DFT results

According to M06-SX, triclinic yttrium diselenide in P-1 has a mean atomic volume of 27 Å3/atom.
At the PET-OMAD-S (machine-learned potential) level, cubic Hf2Rh6C in Fm-3m shows a mean atomic volume of 14 Å3/atom.
At the r²SCAN level, rhombohedral PtPd2Ge4 in R-3m shows a mean atomic volume of 18 Å3/atom.
According to r²SCAN+D3(BJ), rhombohedral silver aluminum disulfide in R-3m has a mean atomic volume of 19 Å3/atom. Experimentally, AgAlS2 (P3m1) has a volume of 18.14 Å³/atom (diffraction).
At the PET-OMat-S (machine-learned potential) level, monoclinic Zn2Ge2AsSb3 in C2 shows a mean atomic volume of 28 Å3/atom.
At the PBEsol level, monoclinic Sr2YScAg2S2Se4 in C2/m shows a mean atomic volume of 23 Å3/atom.
According to rev-vdW-DF2, monoclinic Te4O4SeS3 in Cm (remark: doubtful: it relaxed to a cell whose proportions differ from the given one's by over 8%) has a mean atomic volume of 19 Å3/atom.
According to SevenNet-0 (machine-learned potential), tetragonal Sr5O4 in I4/m has a mean atomic volume of 20 Å3/atom.
At the HISS level, triclinic Pd2SiGe5P4 in P1 shows a mean atomic volume of 18 Å3/atom.
According to MACE-MPA-0 (machine-learned potential), hexagonal Y3RhPd2Ga3 in P-62m has a mean atomic volume of 20 Å3/atom.
At the r²SCAN level, orthorhombic Zr2Nb3MoN6 in Amm2 shows a mean atomic volume of 11 Å3/atom.
At the r²SCAN level, triclinic Cu2Sn2As2PSb in P1 shows a mean atomic volume of 24 Å3/atom.
At the r²SCAN level, tetragonal Pd2Te in I4/mmm shows a mean atomic volume of 18 Å3/atom.
At the MACE-MPA-0 (machine-learned potential) level, LaCo2GeN in Cmcm shows a mean atomic volume of 14 Å3/atom.
According to r²SCAN, hexagonal SrCu3Si2 in P63/mmc has a mean atomic volume of 17 Å3/atom.
At the SevenNet-l3i5 (machine-learned potential) level, tetragonal praseodymium oxytelluride in I4/mmm shows a mean atomic volume of 22 Å3/atom. Experimentally, it has a volume of 21.16 Å³/atom (diffraction).
At the HISS level, orthorhombic Nb3V2W3 in Cmmm shows a mean atomic volume of 16 Å3/atom.
At the B3PW91 level, CaSnSeS in I-4m2 shows a mean atomic volume of 26 Å3/atom.
According to EAM (force field), Fe5Pt2PdNi2 in Pmmm has a mean atomic volume of 12 Å3/atom.
At the PET-OMAD-S (machine-learned potential) level, BaCa4Zn in P4/mmm shows a mean atomic volume of 37 Å3/atom.
At the MACE-MPA-0 (machine-learned potential) level, tetragonal Ni2AgCuIn8 in P422 shows a mean atomic volume of 20 Å3/atom.
At the r²SCAN level, rhombohedral Nb3W2Mo2 in R-3m shows a mean atomic volume of 17 Å3/atom.
At the HSE06 level, LiCuAg2ZrSe4 in P-42m shows a mean atomic volume of 25 Å3/atom.
At the PBEsol level, cubic MgZnSc4Se8 in F-43m shows a mean atomic volume of 24 Å3/atom.